Within OFR2, Nb2CrMo3 [R-3m] is found to have a N(E) within ~0.4 eV of EF of 1.072 states/eV per atom and an E_mix (ref. NbCr2 and NbMo2, both Fd-3m) of 18.53 meV atom⁻¹.
A neutral Pt vacancy (4-fold site) in Ca2Pt3CuAl4 [P-4m2, no. 115] (30-atom cell) was studied in r2SCAN+SOC, where its N(E) within ~0.4 eV of EF equals 0.435 states/eV per atom.
L12 Fe3Ga [Pm-3m] was studied in r²SCAN, where its N(E) within ~0.4 eV of EF equals 0.419 states/eV per atom, its spin polarization around the Fermi energy equals -47.68 % and its largest local magnetic moment (spin contribution) equals 2.511 μ_B. Experimentally, Fe3Ga (Fm-3m) has an ordered moment of 1.5 μB (for Fe, 298 K, site A).
Within r2SCAN+SOC, Ta4CoSi [I422, no. 97] is found to have a N(E) within ~0.4 eV of EF of 0.781 states/eV per atom.
Within LDA, P at the Se position (site 2 of 2) in La8GeSe7 [I4/mmm, no. 139] (1 in 14) is found to have a N(E) within ~0.4 eV of EF of 0.456 states/eV per atom.
Within PBEsol, Sb at the Si position (site 1 of 2) in MoSi7C8 [I-4m2, no. 119] (1 in 14) is found to have a N(E) within ~0.4 eV of EF of 0.255 states/eV per atom, a total spin moment per cell of 0.000 μ_B and a largest local magnetic moment (spin contribution) of 0.000 μ_B.
In at the Pd position (site 1 of 5) in CrPd14Ag [P4/mmm, no. 123] (1 in 28) was studied in WC, where its N(E) within ~0.4 eV of EF equals 1.270 states/eV per atom, its spin polarization around the Fermi energy equals 18.13 % and its largest local magnetic moment (spin contribution) equals 2.923 μ_B.
AgCu2I4 [I-4, no. 82] was studied in BLYP, where its N(E) within ~0.4 eV of EF equals 0.763 states/eV per atom.
Sb substituting for Bi in NiBiTe [P3m1] (1 in 9) was studied in MVS, where its N(E) within ~0.4 eV of EF equals 0.423 states/eV per atom.
Within r²SCAN, Ti at the Ir position in D019 WIr3 (1 in 18) is found to have a N(E) within ~0.4 eV of EF of 0.612 states/eV per atom.
aluminum (Al) [I4/mmm, no. 139] was studied in PBEsol, where its N(E) within ~0.4 eV of EF equals 0.402 states/eV per atom.
TiNi2Al5 [P2/m, no. 10] was studied in BEEF-vdW, where its N(E) within ~0.4 eV of EF equals 0.604 states/eV per atom.
Within PBEsol, Y5Ni2Te [Fmmm, no. 69] is found to have a N(E) within ~0.4 eV of EF of 1.015 states/eV per atom.
Cd at the La position in orthorhombic lanthanum titanium trioxide [Pnma, no. 62] (12.5% Cd) was studied in PBEsol, where its N(E) within ~0.4 eV of EF equals 0.398 states/eV per atom.
A neutral Zn vacancy in CoNiZnGe [F-43m] (32-atom cell) was studied in r²SCAN, where its N(E) within ~0.4 eV of EF equals 0.345 states/eV per atom, its spin polarization around the Fermi energy equals 6.55 % and its largest local magnetic moment (spin contribution) equals 1.210 μ_B.
Within r2SCAN-L, triiron silicide (Fe3Si) [Fm-3m, no. 225] is found to have a N(E) within ~0.4 eV of EF of 0.791 states/eV per atom, a spin polarization around the Fermi energy of -6.10 % and a largest local magnetic moment (spin contribution) of 2.528 μ_B. Experiment gives it an ordered moment of 2.4 μB (for Fe).
Within HLE17, MgFe3O5 [Cmcm, no. 63] (remark: not the ground state) is found to have a N(E) within ~0.4 eV of EF of 0.312 states/eV per atom, a spin polarization around the Fermi energy of -99.78 % and a largest local magnetic moment (spin contribution) of 3.932 μ_B.
Ba3Ta2TiO9 [P-3m1, no. 164] was studied in r²SCAN, where its N(E) within ~0.4 eV of EF equals 0.248 states/eV per atom and its E_mix (ref. BaTiO3 and BaTaO3, both Pm-3m) equals -45.2 meV atom⁻¹.
Within HSE06, Ag at the Nb position (7-fold site) in Nb5Se4 [I4/m, no. 87] (1 in 15) is found to have a N(E) within ~0.4 eV of EF of 0.354 states/eV per atom.
Within rMS-RPBEl, CuPdAu7 [P312, no. 149] is found to have a N(E) within ~0.4 eV of EF of 0.321 states/eV per atom and an E_mix (ref. Pd2Au7 and Cu2Au7, both P-31m) of -5.028 meV atom⁻¹.
Within N12, Ta at the Cd position in cadmium oxide (CdO) [Fm-3m, no. 225] (1 in 16) is found to have a N(E) within ~0.4 eV of EF of 0.094 states/eV per atom.
Within AM05, Ge at the As position (4-fold site) in Mg4PbP2As2 [P4/mmm, no. 123] (1 in 8) is found to have a N(E) within ~0.4 eV of EF of 0.446 states/eV per atom.
Fe16Al15Pt [Fm-3m, no. 225] was studied in HSE06, where its N(E) within ~0.4 eV of EF equals 0.274 states/eV per atom, its spin polarization around the Fermi energy equals -35.28 % and its largest local magnetic moment (spin contribution) equals 2.127 μ_B.
Mg2NbRh4In [P4/mmm] was studied in HSEsol, where its N(E) within ~0.4 eV of EF equals 0.223 states/eV per atom.
AuCuGe4P4 [P2/c] was studied in BEEF-vdW, where its N(E) within ~0.4 eV of EF equals 0.313 states/eV per atom.
Y at the La position (next to 3 S and 3 Se) in La8AsSe4S3 [R-3m, no. 166] (1 in 16) was studied in LDA, where its N(E) within ~0.4 eV of EF equals 0.531 states/eV per atom.
Mg8YAg4 [C2/m, no. 12] was studied in OFR2, where its N(E) within ~0.4 eV of EF equals 0.497 states/eV per atom.
Within PBEsol, IrPdCoNiSi2 [Pmm2, no. 25] is found to have a N(E) within ~0.4 eV of EF of 0.745 states/eV per atom, a Hill-averaged shear modulus GH of 79.45 GPa, a Hill-averaged Young's modulus of 214.8 GPa, an E_mix (ref. IrPdNi2Si2 and IrPdCo2Si2, both P4mm) of 2.917 meV atom⁻¹, a VRH Poisson's ratio of 0.352 and a polycrystalline longitudinal sound velocity of 5.700 km/s.
CsAgCl3 [I4/mmm, no. 139] was studied in HSE12s (remark: doubtful), where its N(E) within ~0.4 eV of EF equals 0.190 states/eV per atom.
Sn at the Ti position in ZrTi2N [Cmmm, no. 65] (1 in 18) was studied in r2SCAN+D3(BJ)-ATM+SOC, where its N(E) within ~0.4 eV of EF equals 0.594 states/eV per atom.
Within r2SCAN+SOC, Sn3GeSi10 [Cm, no. 8] is found to have a N(E) within ~0.4 eV of EF of 0.083 states/eV per atom.
Within PBEsol, MnVFe16Pd6 [Fmmm, no. 69] (remark: doubtful) is found to have a N(E) within ~0.4 eV of EF of 1.166 states/eV per atom, a spin polarization around the Fermi energy of -38.76 %, a maximum zone-centre vibrational frequency of the computational cell of 299.1 cm⁻¹ and a largest local magnetic moment (spin contribution) of 2.973 μ_B.